DFT results

Q: What does hybrid DFT (HSE06) give for Sr2BeN2 in I4/mmm?
A: The calculated band gap Eg is 1.83 eV.

In experiments on Ni0.5Mn0.5Al (alloy, Pm-3m), the saturation moment per atom is 0.385 μB (4 K, vibrating sample magnetometry).
Task: estimate the DFT (r2SCAN) result for tetragonal MnNiAl2 intermetallic in #123.
Answer: largest atomic magnetic moment 3.00 μB, μ_0M_s 0.65 T, absolute value of the spin polarization at EF 7 % and min(E_non-FM) − EFM 11.8 meV per magnetic atom